At the DFT (r2SCAN) level, the (110) surface of MgNb2Rh3 (P4/mmm) (4.1 Å film) (remark: doubtful) shows a DOS within ~0.2 eV of E_F of 0.779 states/eV per atom.

According to PET-OMat-S (machine-learned potential), rhombohedral chromium aluminium carbide(11-20) surface (R3m, rhombohedral) (4.2 Å film) has a surface energy γ of 2.70 J m⁻².

According to DFT (LDA), monoclinic C3 Hf6 N2 O1(100) surface (C2/m, monoclinic) (13.7 Å film) has a DOS within ~0.2 eV of E_F of 0.237 states/eV per atom.

At the DD-r²SCANH level, triclinic Bi2 C1 N17 (P1, triclinic) (far pair) (remark: doubtful) shows a calculated largest gap near E_F of 2.107 eV.

At the hybrid DFT (HSE06) level, monoclinic I6 Pb5 S2 (C2/m, monoclinic) shows a calculated E_g of 2.45 eV. When it is measured, the band gap is 1.73 eV (diffuse reflectance).

At the DFT (PBEsol) level, a neutral zinc vacancy (V_{Zn}) (site 1 of 5) in monoclinic ordered Mg0.125Zn0.875O (Cm, monoclinic) (32-atom cell) (remark: doubtful: the moment doesn't fit the electron count, so bands are partly filled on this k-mesh) shows a total magnetization of the cell of 1.658 μ_B and a maximum site-projected spin moment of 0.270 μ_B.

At the hybrid DFT (HSE06) level, monoclinic Al1 In2 P1 Sb2 (Pm, monoclinic) shows a median photon energy of the optical transitions of 3.883 eV.

According to v2-sregTM, orthorhombic Mg2 Pd3 Pt1(100) surface (Cmmm, orthorhombic) (8.0 Å film) has a work function of 4.40 eV.

At the hybrid DFT (HSE06) level, molybdenum substituting for germanium (Mo_{Ge}) (next to 3 Co and 6 Ti) in trigonal Co1 Ge1 Ti1 (P31m, trigonal) (1 in 9) (remark: doubtful: it includes the strain energy of another functional's geometry) shows an energy of substitution of 5.06 eV.

According to HISS, orthorhombic zinc metavanadate(110) surface (Amm2, orthorhombic) (5.6 Å film) has a CBM depth below vacuum of 5.17 eV.

At the DFT (PBEsol) level, TmCo2B2C (I4/mmm) shows a net spin moment of 0.36 Bohr magnetons per atom. When TmCo2B2C (phase not stated) is measured, the saturation moment per atom is 0.75 μB (0.65 K, at 15 T).

At the hybrid DFT (HSE06) level, tetragonal Ni1 P1 Zr4 (P4/mcc, tetragonal) shows a calculated E_g of 0.00 eV.

According to BEEF-vdW, a neutral platinum vacancy (V_{Pt}) (site 2 of 2) in monoclinic ordered TiPtS1.5Se2.5 (Pm, monoclinic) (24-atom cell) has a DOS within ~0.4 eV of E_F of 0.369 states/eV per atom.

At the MS-PBEl level, orthorhombic Au1 Sr2(001) surface (Pnnm, orthorhombic) (11.2 Å film) shows a DOS within ~0.2 eV of E_F of 0.611 states/eV per atom.

According to mBEEF, cubic ordered SnTe0.25Se0.75 (Pm-3m, cubic) has a ΔH_f of -0.26 eV atom⁻¹.

At the DFT (r2SCAN) level, trigonal Ca1 Cu2 Mg1 P2(11-20) surface (P-3m1, trigonal) (5.9 Å film) shows an average nearest-neighbour interatomic distance of 2.468 Å, a film thickness (nucleus to nucleus) of 4.249 Å and a shortest interatomic contact of 2.318 Å.

At the BLYP+D3 level, trigonal Cd1 S3 Zn2(10-10) surface (P31m, trigonal) (17.5 Å film) shows an ionisation energy of 5.47 eV.

At the DFT (PBEsol) level, tetragonal Fe3 Ga1 Ni4(100) surface (I4/mmm, tetragonal) (7.1 Å film) shows a work function of 4.75 eV.

According to DFT (r2SCAN), rhombohedral In1 Ir4 O14 Y3 (R-3m, rhombohedral) has a bulk modulus K of 218 GPa.

According to DFT (PBEsol), monoclinic C2 Cs1 N5 (C2/c, monoclinic) has a Θ_D (elastic) of 186.1 K.

At the r²SCAN+D3(BJ) level, monoclinic As2Se3 (P21/c) shows a length of lattice vector a of 4.342 Å, a lattice constant b of 9.995 Å and a cell length c of 12.79 Å. Experimentally, it has a = 4.284 Å (X-ray diffraction, on the paper's own axes).

At the r²SCAN+rVV10 level, triclinic ordered TiPtSe1.5S0.5Te2 (P1, triclinic) shows a density of 7.293 g/cc, an average nearest-neighbour interatomic distance of 2.519 Å, a length of lattice vector a of 7.119 Å, a lattice constant b of 7.161 Å, a cell length c of 7.321 Å and an average distance between Se and its 3 nearest neighbours of 2.544 Å.

At the r²SCAN+D3(BJ) level, a neutral potassium vacancy (V_{K}) in orthorhombic Cu1 K2 P1 (Cmcm, orthorhombic) (32-atom cell) shows a total magnetization of the cell of 1 μ_B and a maximum site-projected spin moment of 0.057 μ_B.

At the DFT (r2SCAN) level, silver substituting for magnesium (Ag_{Mg}) in monoclinic dimagnesium tricarbide (C2/m, monoclinic) (1 in 24) shows a total magnetization of the cell of 1 μ_B and a maximum site-projected spin moment of 0.115 μ_B.